First-principles data

CsPrMgS3 (Cmcm) was studied in HSE (remark: 4f levels left out), where its theoretical band gap equals 3.62 eV.
LiBiSe2 (Fd-3m, cubic) was studied in r²SCAN+rVV10, where its shear modulus equals 26 GPa and its Young's modulus equals 64 GPa.
Within r²SCANh, ZnAsP (Pna2_1, orthorhombic) is found to have an electronic permittivity of 8.83, a lowest optical vibration at Γ of 71 cm⁻¹ and a highest vibration at Γ, with the longitudinal shift of 398 cm⁻¹.
Within r²SCAN+rVV10, HgCdAsP3 (C2, monoclinic) is found to have a shear modulus of 23 GPa and a Young's modulus of 60 GPa.
ordered SnTe0.2S0.8 (Cmc2_1, orthorhombic) (temperature: 600, bands: hse06, carriers: holes, doping: 19) was studied in strained cells' stresses (r²SCAN+rVV10), where its longitudinal modulus, as AMSET was given it equals 52 GPa.
calcium peroxide (CaO2) (P3_121, trigonal) (gap: G0W0) was studied in G0W0 from r²SCAN, where its theoretical least direct gap by G0W0, before the exciton equals 7.06 eV.
Within G0W0 from r²SCAN, KSrSi2O6 (Fm-3m, cubic) is found to have a narrowing of the bands at the Fermi level by G0W0 from r2SCAN of 12 %, an occupied bandwidth by G0W0 from r2SCAN of 11.86 eV and a quasiparticle weight Z at the Fermi level by G0W0 from r2SCAN of 0.49.
Within r²SCAN, Hg2Mo2O7 (P-1, triclinic) is found to have a theoretical Kane energy of the transition across the least direct gap of 0.82 eV.
KPdF5 (P2_12_12_1, orthorhombic) (wavelength: 193) was studied in HSE06 with independent particles, at long wavelengths, where its long-wave refractive index by independent particles on HSE06's bands equals 1.69 and its long-wave birefringence by independent particles on HSE06's bands equals 0.024.
Within GGA-PBEsol, the (11-1) Lu5Zr2TiN8 surface (C2/m, monoclinic) is found to have a surface energy of 1.43 J/m².
Within r²SCAN, the (110) Zn8Si18O41(BO3)2 surface (C2, monoclinic) (remark: may be polar) is found to have a surface energy of 1.65 J/m².
The (10-14) surface of SrLa2Si2S2 (R-3m) was studied in GGA-PBEsol, where its surface energy equals 0.77 J/m².
Within HSE06+D3, zirconium diiodide (ZrI2) (P6_3/mmc, hexagonal) is found to have a volume of 28.4 Å³ per atom. Experiment gives ZrI2 (P21/m) a volume of 31.61 Å³/atom (diffraction).
Within r²SCAN, Se5S (C2, monoclinic) is found to have a volume of 29.0 Å³ per atom.
Within r²SCAN, Al2TaO4N (Pnma, orthorhombic) is found to have a bulk modulus of 209 GPa.
Within r²SCAN, Mg2RuPdIn2 (P4_2/nnm, tetragonal) is found to have a magnetic moment of 0.00 μB per atom.